Crystal, Space group, Functional, Average volume per atom [Å³/atom], experiment
NiO (nickelous oxide), "R-3m, rhombohedral", r2SCAN+U, 9.2, NiO (Fm-3m): volume = 9.12 Å³/atom (diffraction)